When Fe2CoNi2 (space group #166) is calculated with r2SCAN meta-GGA, the lattice parameter a is 2.510 angstrom, the cell length c is 30.65 angstrom, the volumetric mass density is 8.583 g cm⁻³, the mean nearest-neighbour (NN) spacing is 2.485 angstrom and the min. internuclear distance is 2.479 angstrom. When Cr substituting for Zn in stannite Cu2ZnSiTe4 (space group I-42m) (1 in 4) is calculated with r2SCAN meta-GGA, the lattice parameter a is 6.002 angstrom, the cell length c is 11.86 angstrom, the mean dopant–neighbour distance over the 4 closest atoms is 2.707 angstrom and the per-atom volume change ΔV/V_0 is 0.489 %. We ran r2SCAN+D3(BJ) on monoclinic TaTe2 (space group #12) and found that its lattice parameter a is 14.81 angstrom, its length of lattice vector b is 3.660 angstrom and its cell length c is 9.456 angstrom. As measured, TaTe2 (C2/m) has a = 14.76, b = 3.63, c = 9.32 Å (X-ray diffraction at room temperature, on the paper's own axes). We ran r2SCAN meta-GGA on Cl incorporated on the S sublattice (site 7 of 7) in MgZn6S7 (space group #160) (1 out of 21) and found that its lattice parameter a is 3.850 angstrom, its cell length c is 66.64 angstrom, its mean dopant–neighbour distance over the 4 closest atoms is 2.605 angstrom and its per-atom volume change ΔV/V_0 is 1.855 %. We ran r2SCAN meta-GGA on WSi4C5 (space group R3m) and found that its lattice parameter a is 3.090 angstrom and its cell length c is 39.38 angstrom. When BaMg6Ag2 (space group P4/mmm) is calculated with r2SCAN meta-GGA, the lattice parameter a is 4.656 angstrom and the cell length c is 10.33 angstrom. When Co incorporated on the Pt sublattice in L12 CrPt3 (space group #221) (1 out of 24) is calculated with DFT (PBEsol) (remark: doubtful), the lattice parameter a is 3.851 angstrom, the mean dopant–neighbour distance over the 12 closest atoms is 2.677 angstrom and the per-atom volume change ΔV/V_0 is -0.859 %. When Cl substituting for O in Li6UO6 (space group R-3m) (1 in 24) is calculated with DFT (PBEsol), the lattice parameter a is 8.420 angstrom, the cell length c is 7.436 angstrom, the mean dopant–neighbour distance over the 5 closest atoms is 2.332 angstrom and the per-atom volume change ΔV/V_0 is 2.766 %. We ran r2SCAN meta-GGA on Sb incorporated on the Bi sublattice in Nb5Bi (space group #12) (1 out of 4) and found that its lattice parameter a is 4.627 angstrom, its length of lattice vector b is 13.84 angstrom, its cell length c is 3.540 angstrom, its mean dopant–neighbour distance over the 14 closest atoms is 3.102 angstrom and its per-atom volume change ΔV/V_0 is -0.687 %. We ran r2SCAN meta-GGA on Br incorporated on the O sublattice in B1 SrO (1 out of 16) and found that its lattice parameter a is 5.241 angstrom, its mean dopant–neighbour distance over the 6 closest atoms is 2.854 angstrom and its per-atom volume change ΔV/V_0 is 4.199 %. When Zn incorporated on the Ni sublattice in Pt5NiP (space group #123) (1 out of 4) is calculated with DFT (PBEsol) (remark: doubtful), the lattice parameter a is 3.862 angstrom, the cell length c is 6.845 angstrom, the mean dopant–neighbour distance over the 12 closest atoms is 2.767 angstrom and the per-atom volume change ΔV/V_0 is 0.698 %. When P incorporated on the N sublattice in Sr2H3NO6 (space group #189) (doped with 16.7% phosphorus) is calculated with HSE06 hybrid DFT, the lattice parameter a is 6.668 angstrom, the cell length c is 3.573 angstrom, the mean dopant–neighbour distance over the 3 closest atoms is 1.469 angstrom and the per-atom volume change ΔV/V_0 is 1.147 %. We ran r2SCAN meta-GGA on LaScCu4 (space group #191) and found that its lattice parameter a is 4.248 angstrom, its cell length c is 6.908 angstrom, its volumetric mass density is 6.738 g cm⁻³, its mean nearest-neighbour (NN) spacing is 2.640 angstrom and its min. internuclear distance is 2.452 angstrom. When Sb2AsS2 (space group #12) is calculated with r2SCAN+rVV10, the lattice parameter a is 10.89 angstrom, the length of lattice vector b is 3.950 angstrom and the cell length c is 12.55 angstrom. When As incorporated on the Cu sublattice in delafossite LaCuO2 (space group #166) (1 out of 8) is calculated with r2SCAN meta-GGA, the lattice parameter a is 3.855 angstrom, the cell length c is 17.05 angstrom, the mean dopant–neighbour distance over the 2 closest atoms is 2.009 angstrom and the per-atom volume change ΔV/V_0 is 1.103 %. We ran r2SCAN meta-GGA on Pd substituting for Al in Pt3Al (space group Pm-3m) (12.5% Pd) and found that its lattice parameter a is 3.896 angstrom, its mean dopant–neighbour distance over the 12 closest atoms is 2.789 angstrom and its per-atom volume change ΔV/V_0 is 0.499 %.